Simulation summary

When magnesium hafnate (Cmce) is calculated with MACE-MPA-0 (machine-learned potential), the lowest optical phonon at the zone centre (negative if imaginary) is 95.63 cm⁻¹.
When In$_{5}$Sb$_{4}$Bi (Imm2) (+0.75% isotropic strain within the (001) plane) is calculated with DFT-PBEsol, the volume is 35.5 Å³ per atom.
We ran HSEsol on GeSi$_{3}$C$_{4}$ (Cm) (sheared by +4.5% between the [001] and [010] axes) and found that its calculated band gap is 2.76 eV.
We ran DFT-PBE on BaCuRuAs$_{2}$ (I$\bar{4}$m2) and found that its lattice constant a is 4.128 Å, its lattice constant c is 12.67 Å, its density is 6.948 g/cm³, its mean distance to the nearest neighbour is 2.652 Å, its shortest distance from Ba to its first shell of neighbours is 3.453 Å and its longest distance from Ba to its first shell of neighbours is 4.492 Å.
When HfWN$_{2}$ (P$\bar{6}$m2) is calculated with DFT-PBEsol, the lowest optical phonon at the zone centre (negative if imaginary) is 98.01 cm⁻¹.
We ran DFT-PBEsol on ZrTiSi2 (Pmn21) (+0.5% biaxial strain in the (001) plane) and found that its longest distance from Si to its first shell of neighbours is 2.925 Å and its strain normal to the (001) plane is -0.254 %.
When FeNi$_{2}$Te$_{4}$ (Fd$\bar{3}$m) is calculated with WC, the density of states within about 0.4 eV of the Fermi level is 0.604 states/eV per atom.
We ran PW91 on TaMo$_{5}$ (P2/m) (remark: without LO-TO splitting) and found that its top optical phonon is 253 cm⁻¹.
When SnHfO$_{4}$ (P$\bar{4}$2$_{1}$m) is calculated with DFT-PBE, the lowest optical phonon at the zone centre (negative if imaginary) is 99.13 cm⁻¹, the mean electronic relative permittivity is 4.594, the long-wavelength refractive index (mean over directions) is 2.143 and the birefringence (extraordinary less ordinary index) is 0.127.
When rock-salt HfC (Fm-3m) (-2.4% biaxial strain in the (001) plane) is calculated with DFT (LDA), the calculated band gap is 0.00 eV.
When AgAu$_{6}$Mg$_{5}$ (P3m1) is calculated with DFT-PBEsol, the calculated band gap is 0.00 eV.
We ran DFT-PBEsol on Si$_{2}$VMo$_{2}$N$_{5}$ (R3m) ([0001] axis strained uniaxially by -0.75%) and found that its density of states within about 0.2 eV of the Fermi level is 0.454 states/eV per atom, its energy relative to the unstrained cell is 0.908 meV/atom and its uniaxial stress, positive in tension is -4.378 GPa.
In the lab, SiC (R3m) at ambient pressure shows a volume of 10.36 Å³/atom (diffraction). When 4H-SiC (P63mc) (at 2 GPa) is calculated with DFT-PBEsol, the volume is 10.2 Å³ per atom.
We ran DFT-PBE on ordered In0.25Ga0.25Al0.5N (P3m1, trigonal) (uniaxial strain ε = +2% along [0001]) (remark: doubtful) and found that its static permittivity is 10.9.
When BaPbHfZrO6 (Pmmm) is calculated with DFT-PBEsol (remark: doubtful), the mean electron mass is 0.64 electron masses.
When AlN (P63mc) is measured, the volume is 10.43 Å³/atom (diffraction). When wurtzite AlN (P63mc) is calculated with DFT (LDA), the volume is 10.1 Å³ per atom.